DFT results

When the orthorhombic ordered Ga0.2Al0.8P(100) surface (No. 44) (7.8 Å thick layer) is calculated with r2SCAN meta-GGA, the ionization potential is 5.9 eV. When the tetragonal HfNi2Si2(100) surface (No. 139) (7.5 Å thick layer) is calculated with GGA-PBE, the work function is 4.7 eV. When zinc blende Sn0.5Ge0.5 is calculated with GFN1-xTB (tight binding), the longitudinal speed of sound in a polycrystal is 4.110 km/s, the transverse speed of sound in a polycrystal is 1.998 km/s and the elastic Debye temperature is 219.3 K. When rhombohedral BaHfPt2Bi2 (No. 160) is calculated with GGA-PBEsol, the density of states within about 0.4 eV of the Fermi level is 0.322 states/eV per atom. When a sheet of ScSb3STe5 is calculated with GGA-PBEsol (remark: doubtful), the ionization potential is 4.7 eV. When orthorhombic Ti2NbN3 (No. 71) is calculated with PET-OMat-S (machine-learned potential), the shear modulus (Hill average) is 139.3 GPa and the Young's modulus (Hill average) is 358.5 GPa. When the trigonal TaWN2(11-20) surface (No. 156) (6.0 Å thick layer) is calculated with DFT-LDA, the mean distance to the nearest neighbour is 1.958 Å, the distance between the film's outermost nuclei is 4.899 Å and the shortest distance between two atoms is 1.916 Å. When the (110) surface of chalcopyrite AgGaS2 (I-42d) (8.2 Å film) is calculated with GGA-PBE, the ionization potential is 6.0 eV. We ran MACE-MPA-0 (machine-learned potential) on orthorhombic CoRu2Ni2Si10 (No. 44) and found that its volume is 14 Å³ per atom. When an Ag-for-Mg substitution (Ag(Mg)) in trigonal MgZn2Te3 (No. 156) (on 1 of 4 sublattice sites) is calculated with r2SCAN meta-GGA, the lattice constant a is 4.361 Å, the lattice constant c is 10.92 Å, the mean distance from the doped site to its 4 nearest neighbours is 2.755 Å and the change in volume per atom is -0.731 %. When the neutral S self-interstitial (S(i)) in hexagonal Sc2O2S (No. 194) (relative to the pure elements, supercell of 30 atoms) is calculated with GGA-PBEsol, the formation energy is 3.9 eV. We ran r2SCAN meta-GGA on a (001) film of AuO2 (about 7 Å thick) and found that its work function is 6.6 eV. In the lab, bulk AlH3 (R-3c) shows an optical gap of 3.72 eV (powder, UV-vis diffuse reflectance absorption edge). When the (11-20) surface of AlH3 (R-3c) (9.0 Å film) is calculated with PBE0@PBE, the calculated band gap is 3.7 eV. We ran PW91 on the rhombohedral ordered Cd0.5Zn0.5S0.5Se0.5(11-20) surface (No. 160) (8.1 Å thick layer) (remark: doubtful: it includes the strain energy of another functional's geometry) and found that its surface energy is 0.3 J/m². We ran rSCAN on cubic AgPb3 (No. 225) and found that its density of states within about 0.4 eV of the Fermi level is 0.579 states/eV per atom. When a neutral Li vacancy (V(Li)) in zabuyelite (Li2CO3) (relative to the pure elements, supercell of 36 atoms) is calculated with RPBE (remark: doubtful: it includes the strain energy of another functional's geometry), the formation energy is 4.5 eV.